LiLaYC3O9F (P3m1); DFT (PBEsol) (remark: doubtful: two programs disagree under PBEsol); CBM effective mass 1.50 m_0
FNaRb2Te (P4/mmm); PBEsol+D3(BJ); computed band gap 1.29 eV
F2Sr2Te2Zn (P-4m2); SevenNet-l3i5 (machine-learned potential); atomic volume 24.8 A^3/atom
CoFe2Ni (F222); PBEsol+DMFT; largest long-lived d-shell local moment in the paramagnetic state 1.720 μB; largest instantaneous d-shell magnetic moment 2.341 μB; effective mass enhancement 3.209
TiSSe (Pmn21), on the lattice of SnSSe; r²SCAN+D3(BJ) (remark: without LO-TO splitting); highest optical phonon frequency at Γ 337 cm^-1
Cd2S3Zn (P3m1); B1WC; computed band gap 2.18 eV
AuBa2ClO2 (R-3m); DFT (PBEsol); mass density 5.932 g/cm³; mean nearest-neighbour (NN) spacing 2.391 angstrom; lattice parameter a 4.272 angstrom; unit-cell edge length c 28.65 angstrom; average distance from the Au site to its 2 nearest neighbors 1.992 angstrom
Cs2K2BeSb2 (R-3m); DFT (PBEsol); hole effective mass (harmonic mean over directions) 1.257 m_0; second-order elastic constant C11 19.64 GPa; second-order elastic constant C12 8.30 GPa; second-order elastic constant C13 6.73 GPa; second-order elastic constant C33 31.62 GPa
TaW2C2 (Immm); DFT-LDA; atomic volume 11.7 A^3/atom
rocksalt gallium nitride; GFN1-xTB (tight binding); relative energy vs. the wurtzite polymorph 382.6 meV/atom
Mo2Ru4Si5Ta (I4/mmm); DFT (r2SCAN); ΔHf -0.44 eV per atom
Ag2Br6Te (R-3), cell parameters taken from Ag2TeCl6; DFT-LDA; lowest ω_opt(Γ) (< 0 if imaginary) 35.29 cm^-1
MnRbSe2 (I-4m2); r²SCAN+rVV10; total magnetic moment per atom 1.00 μ_B/atom
Ag5Al3 (P4/mmm); DFT (PBEsol); electronic DOS in a window of about ±0.2 eV centered on the Fermi energy 0.268 states/eV per atom
Al3LaMg4 (P4/mmm); DFT (r2SCAN); ΔHf -0.15 eV per atom
AlLuO8Ta2 (P2/m), cell parameters taken from ScAlTa2O8; hybrid DFT (HSE06); computed smallest direct gap 3.986 eV
SrCu3S3O (Pm); r²SCAN+D3(BJ)-ATM (remark: doubtful: the cell and its end members may not have kept one structure); enthalpy of mixing ΔH_mix from the Cmmm end members SrCu3O4 and SrCu3S4 63.29 meV/atom
AsCsHNa (P3m1); DFT (PBEsol); hole effective mass (harmonic mean over directions) 1.339 m_0; isotropic shear modulus μ (Hill approximation) 9.18 GPa; VRH Young's modulus 22.88 GPa; second-order elastic constant C11 35.59 GPa; second-order elastic constant C12 13.43 GPa
ordered Ge0.5Si3.5C (R3m), -1% (0001) biaxial strain; HSE03; electronic DOS in a window of about ±0.2 eV centered on the Fermi energy 0.068 states/eV per atom; E_strained − E_unstrained 2.305 meV/atom; mean in-plane normal stress in the tension-positive convention -2.285 GPa
Mo2NiRu3 (P3m1); r²SCAN+rVV10; electronic DOS in a window of about ±0.2 eV centered on the Fermi energy 1.008 states/eV per atom
F6FeLa (Fm-3m), -1.6% (110) biaxial strain; DFT (r2SCAN); total magnetic moment per atom 0.62 μ_B/atom
At3Cs2K (P-3m1); DFT-LDA; bulk modulus K 13 GPa
Mg6SSe4Te (Cm); vdW-DF2 (remark: doubtful: it includes the strain energy of another functional's geometry); ΔHf -1.40 eV per atom
AlHPRb (P63mc), -1.5% (0001) biaxial strain; B3LYP+SOC; atomic volume 22.0 A^3/atom
D022-GaMn3 (I4/mmm); WC; total magnetic moment per atom 0.45 μ_B/atom; vs experimental value: saturation moment per atom 0.26 μB (D022)
V5In (Cmmm), on the lattice of V5Al; hybrid DFT (HSE06); electronic DOS in a window of about ±0.2 eV centered on the Fermi energy 0.534 states/eV per atom
Au4Zr (I4/m); DFT (r2SCAN); lattice parameter a 6.605 angstrom; unit-cell edge length c 4.133 angstrom; mass density 16.19 g/cm³; mean nearest-neighbour (NN) spacing 2.895 angstrom; mean Zr–neighbor distance (12 nearest neighbors) 2.932 angstrom
NbS (P-6m2); rev-vdW-DF2; atomic volume 15.7 A^3/atom; vs experimental value: volume 15.55 Å³/atom (diffraction)
IrNaTe2 (P63/mmc), (0001) in-plane biaxial strain of +1.5%, no out-of-plane cell relaxation; hybrid DFT (HSE06); mean nearest-neighbour (NN) spacing 2.861 angstrom; shortest Na nearest-neighbour distance 3.370 angstrom; longest Na bond length in the first coordination shell 3.370 angstrom
NbS2Se2Sn (P-6m2), external pressure of 0.5 GPa; HSE06+D3(BJ); computed band gap 0.00 eV
silicon carbide (SiC) (P-6m2), under uniaxial strain of +1% in the [11-20] direction; GFN1-xTB (tight binding); E_strained − E_unstrained 1.697 meV/atom; σ (uniaxial, tension positive) 3.429 GPa
Pb4SnSTe4 (R-3m), +2% biaxial strain in the (10-10) plane, other dimensions held; DFT (r2SCAN); computed smallest direct gap 0.774 eV